In experiments on LaSn3 (Pm-3m), the Debye temperature is 205 K (calorimetric, experimental value quoted from Bucher et al.).
Task: estimate the rev-vdW-DF2 result for L12 LaSn3 (space group Pm-3m).
Answer: Poisson's ratio (Hill average) 0.309, longitudinal speed of sound in a polycrystal 3.445 km/s, transverse speed of sound in a polycrystal 1.812 km/s and elastic Debye temperature 196.6 K

Measurements on Ni (Fm-3m) find a bulk modulus of 186 GPa (fcc).
Q: What does GGA-PBEsol give for Ni (space group Fm-3m)?
A: The bulk modulus is 227 GPa.

Task: estimate the PW91 result for Mg2Pt (space group P6222).
Answer: density of states within about 0.4 eV of the Fermi level 0.339 states/eV per atom

Q: What does LDA give for Zr3C (space group R-3c) (on the lattice of Zr3O)?
A: The density of states at the Fermi level is 0.868 states/eV per atom.

Q: What does LDA give for ilmenite-type MgSnO3 (at 2.5 GPa)?
A: The volume is 10.9 Å³ per atom.

Q: What does vdW-DF-C09 give for Zr2WTiSi4 (space group Pm) (-2.4% uniaxial strain along [100], other dimensions held)?
A: The computed band gap is 0.00 eV.

Task: estimate the GGA-PBE result for BaCaFe2O6 (space group P4/mmm).
Answer: density of states within about 0.2 eV of the Fermi level 0.227 states/eV per atom, spin polarisation near the Fermi level -25.97 % and largest spin moment on one atom 2.959 μB

When LiH2OCl (Cmcm) is measured, a = 7.626, b = 7.711, c = 7.659 Å (173 K, diffraction, on the paper's own axes). When LiH2OCl (phase not stated) is measured, the density is 1.78 g/cm³ (298 K).
Task: estimate the GGA-PBEsol result for LiH2OCl (space group Cmcm).
Answer: lattice constant a 7.559 Å, lattice constant b 7.551 Å, lattice constant c 7.515 Å, density 1.871 g/cm³ and mean distance to the nearest neighbour 1.421 Å